Zr2TiPd2In3 [Amm2] by v2-sregTM => net magnetic moment μ 0.0 μB per atom
wurtzite ZnS by DD-PBE0 => calculated E_gap 3.5 eV [lab value: band gap 3.91 eV (2H, 2 K, gap at Gamma)]
SrCO3 [R3m] by HSE06+BSE => exciton binding energy (lowest direct state) 2.172 eV, refractive index at 589 nm including excitonic effects 1.762 [lab value: SrCO3 (Pnma): refractive index 1.61 (at 589 nm)]
Rh2PtCu3 [Amm2], +6.75% shear strain between [100] and [010] by r²SCAN => mean nearest-neighbour distance 2.565 Å, shortest Pt–neighbor distance in the first coordination shell 2.589 Å, longest Pt bond length in the first coordination shell 2.770 Å
4Hb-TaS2 [P63/mmc] by r²SCAN+D3(BJ) => a 3.342 Å, lattice constant c 23.76 Å, D_calc 7.085 g/cm^3, mean nearest-neighbour distance 2.464 Å, shortest S–neighbor distance in the first coordination shell 2.459 Å, longest S bond length in the first coordination shell 2.469 Å [lab value: a = 3.332, c = 23.62 Å (4Hb); TaS2 (phase not stated): density 6.86 g/cm³]
NiPt3Si8 [Pm-3m] by r²SCAN => D_calc 7.876 g/cm^3, mean nearest-neighbour distance 2.402 Å, a 5.679 Å, average distance between Ni and its 8 nearest neighbours 2.373 Å, average distance between Pt and its 8 nearest neighbours 2.489 Å
PbLa2SnO6 [R3] by r²SCAN => wavenumber of the lowest-lying optical phonon at the Brillouin zone centre (negative if imaginary) 85.19 cm^-1
InAl4PSb4 [R3m], lattice parameters set to GaAl4PSb4 values by MACE-MPA-0 (machine-learned potential) => wavenumber of the lowest-lying optical phonon at the Brillouin zone centre (negative if imaginary) 29.30 cm^-1
SrZn2O3 [Immm] by DD-r²SCANH => calculated E_gap 4.0 eV
K2AcSbTe4 [P2/m] by BLYP (remark: doubtful) => direction-averaged hole mass m_h (harmonic mean) 0.632 m_e
K2SeSO8 [P1] by r²SCAN => Γ-point frequency of the computational cell's topmost phonon branch 1282 cm^-1, excess enthalpy over a mechanical mixture of P-1 KSO4 and P-1 KSeO4 2.583 meV per atom
A15 Cr3Pt [Pm-3n], at a pressure of 3 GPa by PET-MAD-S 1.6 (machine-learned potential) (remark: without LO-TO splitting) => highest Γ-point phonon frequency 239 cm^-1
SiGe [C2/c] by HSE => calculated E_gap 1.1 eV [lab value: Si0.5Ge0.5 (alloy, amorphous): optical gap 1.43 eV (film, hydrogenated a-Si,Ge:H, about 50 at.% Ge, magnetron sputtered, Tauc plot)]
AlAsSiSe [P3m1], +1% [11-20] uniaxial strain by r²SCAN+D3(BJ) => average volume per atom 24 Å^3/atom
Mn2Fe2In3Ga [Fmmm] by SevenNet-l3i5 (machine-learned potential) (remark: not the ground state; doubtful: it relaxed to a cell whose proportions differ from the given one's by over 8%) => θ_D from the mean sound velocity 244.0 K
Ga2B2AsP3 [Pm] by HSE => average volume per atom 16 Å^3/atom
Na2AgPO4 [I-42m] by r²SCAN => ΔE_f -2.0 eV/atom
Rb2TiCl4Br2 [I4/mmm] by HSE => average volume per atom 31 Å^3/atom
ScIn6GaN8 [P3m1] by r²SCAN (remark: without LO-TO splitting) => highest Γ-point phonon frequency 674 cm^-1
CsK2LiCl4 [Cmmm] by rev-vdW-DF2 (remark: doubtful: the cell and its end members may not have kept one structure) => excess enthalpy over a mechanical mixture of Cmmm CsK3Cl4 and Cmmm CsLi3Cl4 -9.489 meV per atom
Cs2CaZn2Se3S [Cm] by HSE => average distance from the Ca site to its 10 nearest neighbors 3.196 Å
KIrS2 [R-3m] by WC => calculated E_gap 1.1 eV
MgSnSeO6 [P312] by SevenNet-0+D3(BJ) (machine-learned potential) => bulk modulus K 127 GPa
AlB2-type MnB2 [P6/mmm], +0.75% [1-100] uniaxial strain by MS2 => net magnetic moment μ 0.0 μB per atom [lab value: unstrained MnB2 (AlB2 type, P6/mmm): saturation moment per atom 0.0833 μB (bulk magnetic measurements)]
epsilon-Au3In by r²SCAN (remark: without LO-TO splitting) => highest Γ-point phonon frequency 153 cm^-1
Pb2SnSe3 [P21/m], lattice parameters set to Pb2SnS3 values by HLE16 => calculated E_gap 0.4 eV [lab value: Pb2SnSe3 (alloy, Fm-3m): band gap 0.1 eV (film, doped, 2 K, infrared Landau-level magneto-spectroscopy)]
SrZrGe2O7 [C2] by r²SCAN => a 7.211 Å, b-axis lattice constant 8.888 Å, lattice constant c 4.859 Å, D_calc 4.724 g/cm^3, mean nearest-neighbour distance 1.834 Å, β angle of the conventional unit cell 100.1 degrees
Pd3WS3Se2 [Cm] by OFR2 => average volume per atom 19 Å^3/atom
Cu2CdSnTe4 [I-42m] by MACE-MPA-0 (machine-learned potential) => wavenumber of the lowest-lying optical phonon at the Brillouin zone centre (negative if imaginary) 44.23 cm^-1
Ba2CaWO6 [C2/m] by CHGNet 0.3.0 (machine-learned potential) => average volume per atom 15 Å^3/atom [lab value: Ba2CaWO6 (I4/m): volume 14.76 Å³/atom (diffraction)]
In2ZrF6 [P-3m1], biaxial ε_∥ = -3.6%, (0001) plane by r²SCAN+rVV10 => calculated E_gap 3.3 eV
IrNiCu2 [P4mm] by r²SCAN => mean density of states in a window of roughly ±0.2 eV centred on E_F 1.011 states/eV per atom, Fermi-surface average of v_F 2.817 10⁵ m/s, Drude plasma energy ħω_p averaged over directions 5.063 eV, in-plane Drude plasma frequency 5.519 eV, ħω_p,c 3.999 eV, direction-averaged ρλ 7.756 10⁻¹⁶ Ω m²